DFT results

With GGA-PBE, we obtain for Co₂PtPdNi₈ in Pm a heat of formation of 0.0 eV atom⁻¹.
With r²SCAN, we obtain for ordered Sn₀.₂₅Si₀.₆₂₅Ge₀.₁₂₅ in P3m1 a heat of formation of 0.1 eV atom⁻¹.
With GGA-PBE, we obtain for alpha-MoB a heat of formation of -0.5 eV atom⁻¹. Measurements on MoB (I41/amd) find a formation enthalpy of -104 kJ/mol, or -0.538 eV per atom (at 298 K).
Calculations on ilmenite-type MgGeO3 in R-3 with PBE+D3 (remark: doubtful: it includes the strain energy of another functional's geometry) yield a heat of formation of -2.2 eV atom⁻¹. As measured, MgGeO3 (phase not stated) has a formation enthalpy of -1208.3 kJ/mol (298 K).
With PET-MAD-S 1.6 (machine-learned potential), we obtain for In₃Ga₃Sb₂As₄ in Cm a heat of formation of -0.3 eV atom⁻¹.
With GGA-PBEsol, we obtain for In₆P₂As₂BiSb in C2 a heat of formation of -0.1 eV atom⁻¹.
Calculations on an isolated sheet of BiSbSeTe₂ in P2/m (number of layers: 1) with PET-OMat-S+D3(BJ) (machine-learned potential) yield a heat of formation of -0.2 eV atom⁻¹.
With MACE-MPA-0 (machine-learned potential), we obtain for cristobalite-type BPO4 in I-4 a heat of formation of -2.5 eV atom⁻¹.